Calculated properties

tetragonal ScNi2Zn [P4/mmm] | LDA | volume: 12.7 Å³/atom
BaVO3 [Pm-3m] | PBEsol (remark: doubtful) | volume: 12.0 Å³/atom
rhombohedral BaBi2In2O7 [R32] | r2SCAN (remark: doubtful) | direction-averaged hole mass m_h (harmonic mean): 3.047 mₑ
tetragonal Ag7Au2 [I4/mmm] | PET-OMat-S (machine-learned potential) | formation enthalpy: -0.04 eV atom⁻¹
monoclinic Pb3STeSe [C2/m], +2.4% (100) biaxial strain | r2SCAN+rVV10 | strain-induced change in total energy: 6.712 meV per atom | avg. in-plane stress (+ = tension): 1.462 GPa
rhombohedral Mg5Be2Se3Te4 [R3m] | r2SCAN | formation enthalpy: -1.02 eV atom⁻¹
tetragonal Mn2FeGe [P4/mmm] | PBEsol+SOC | computed E_gap: 0.00 eV
monoclinic CoTi2S4 [C2/m] | PBEsol | density: 4.534 g/cm^3 | mean NN distance: 2.305 Å | lattice parameter along the a axis: 12.29 Å | b-axis lattice constant: 3.312 Å | unit-cell parameter c: 5.712 Å | angle between the a and c axes of the conventional cell: 116.9 degrees; vs experiment: b = 3.404 Å (neutron powder diffraction, on the paper's own axes)
rhombohedral C3I3N3 [R-3c], under 3 GPa | LDA | average electron effective mass: 0.73 mₑ
Cu3FeSe2S2 [Cmm2] | PBEsol+DMFT | largest paramagnetic-state d-shell local moment at long times: 2.322 Bohr magnetons | highest instantaneous on-site magnetic moment of the d electrons: 2.677 Bohr magnetons
monoclinic Mn4CoIr7 [C2] | PBEsol (remark: not the ground state; doubtful) | magnetic moment per atom: 0.34 μB per atom
NiFe3O6 [Cmmm], -1.5% uniaxial strain along [001] | PBEsol (remark: doubtful) | strain-induced change in total energy: 1.593 meV per atom | stress along the uniaxial loading direction (positive for tension): -3.906 GPa
monoclinic Be2Si2P3Bi [C2] | PET-OMAD-S (machine-learned potential) | lowest Γ-point phonon frequency excluding acoustic modes (imaginary reported as negative): 106.6 cm⁻¹
tetragonal Mg6GaAl [P4/mmm] | PET-OMAD-S (machine-learned potential) | elastic modulus C44: 26.94 GPa | Voigt-Reuss-Hill Poisson ratio ν_VRH: 0.265 | longitudinal sound velocity v_l (polycrystalline): 5.391 km/s | transverse acoustic velocity v_T in polycrystalline form: 3.048 km/s | Debye temperature Θ_D from the average sound velocity: 370.2 K
orthorhombic TiBr2Cl [Amm2], +0.5% (100) biaxial strain | HSE06+D3 | volume: 28.7 Å³/atom
orthorhombic Ce2N2Cl5 [Cmmm], under 1 GPa | HSE06 (remark: doubtful) | DOS near E_F (about ±0.2 eV): 0.696 states/eV per atom
tetragonal TaV7 [I4/mmm], under 8 GPa | HSE06 | DOS near E_F (about ±0.2 eV): 1.206 states/eV per atom
monoclinic VTiNbS6 [Cm], -2.25% axial strain in the [010] direction | HSE06+D3(BJ) | largest single-site spin moment (m_max): 1.393 Bohr magnetons
monoclinic HfSeTe [C2] | r2SCAN+D3(BJ) | average Hf-site bond length (4 nearest neighbors): 2.727 Å
monoclinic Zn2InAl3O8 [Cm] | MACE-MPA-0 (machine-learned potential) | lowest Γ-point phonon frequency excluding acoustic modes (imaginary reported as negative): 96.93 cm⁻¹
rhombohedral Ga2B5N6P [R3m] | r2SCAN | lattice parameter along the a axis: 2.851 Å | unit-cell parameter c: 49.36 Å | density: 4.423 g/cm^3 | mean NN distance: 1.634 Å | shortest B–X distance (X in the first shell): 1.506 Å | maximum first-shell bond length around boron: 1.727 Å
C5H13Cl3N2Zn [P21] | HLE17 | average electron effective mass: 1.39 mₑ
TlTiSe2 [C2/c] | HSE06 | magnetic moment per atom: 0.25 μB per atom
SrLi6Zn4 [P-6m2] | r2SCAN | volume: 19.4 Å³/atom
tetragonal U2RuGa8 [P4/mmm] | mBEEF (remark: not the ground state; doubtful) | magnetic moment per atom: 0.40 μB per atom
tetragonal Li8In [I4/mmm] | r2SCAN | volume: 19.4 Å³/atom
triclinic C14H14N4O4 [P-1], under 4 GPa | LDA | computed lowest direct band-gap energy E_dir: 1.442 eV
Hf2Co3Ge [P63/mmc] | PBEsol | volume: 13.5 Å³/atom
tetragonal VFeCoGa [P4/nmm] | r2SCAN (remark: doubtful: the cells may be in different spin or electronic states, so their differences needn't come from the stated change) | volume: 12.0 Å³/atom
tetragonal BaLaCoRuO6 [I-4] | r2SCAN | volume: 12.5 Å³/atom
orthorhombic PtCoNi2Al4 [Amm2] | r2SCAN | DOS near E_F (about ±0.2 eV): 0.401 states/eV per atom | spin polarization P close to the Fermi level: -16.71 % | largest single-site spin moment (m_max): 1.015 Bohr magnetons
tetragonal WRuCu [I4mm], +2% (110) biaxial strain | HSE06 | DOS near E_F (about ±0.2 eV): 0.531 states/eV per atom | average Fermi velocity: 3.611 10⁵ m/s